Calculated properties

* SiO2 (space group P3121), +2.4% biaxial strain in the (0001) plane: DFT (PBEsol) static dielectric constant 5 [experimental value: unstrained SiO2 (quartz, P3121): static permittivity 4.58]
* MnAu3B2C2 (space group P-6m2), on the lattice of MnRh3B2C2: DFT (PBE) electronic DOS in a window of about ±0.2 eV centered on the Fermi energy 0.353 states/eV per atom, spin polarization near E_F -27.41 %, maximum site-projected spin moment 1.194 μB
* HfSiC2 (space group P63mc): DFT (PBEsol) (remark: doubtful) static dielectric constant 19
* CoNiC2 (space group Amm2): DFT (PBE) electronic DOS in a window of about ±0.2 eV centered on the Fermi energy 0.748 states/eV per atom, average Fermi velocity 2.599 10⁵ m/s
* TaNbP2 (space group Imm2), -0.8% biaxial strain in the (001) plane: SevenNet-l3i5 (machine-learned potential) wavenumber of the lowest-lying optical phonon at the Brillouin zone centre (negative if imaginary) 129.7 1/cm
* CuSn7O8 (space group I4mm): DFT-LDA E_form -1.4 eV per atom
* Ir3VO6 (space group R3): CHGNet 0.3.0 (machine-learned potential) C44 66.08 GPa, Poisson's ratio from the Hill-averaged bulk and shear moduli 0.401, polycrystalline longitudinal elastic wave velocity v_l 4.629 km s⁻¹, transverse acoustic velocity v_T in polycrystalline form 1.885 km s⁻¹, θ_D from the mean sound velocity 286.3 K
* thortveitite-type Mn2V2O7, +3% biaxial strain in the (100) plane: DFT (r2SCAN) volume 13 Å^3/atom [experimental value: unstrained Mn2V2O7 (C2/m): volume 12.85 Å³/atom (diffraction)]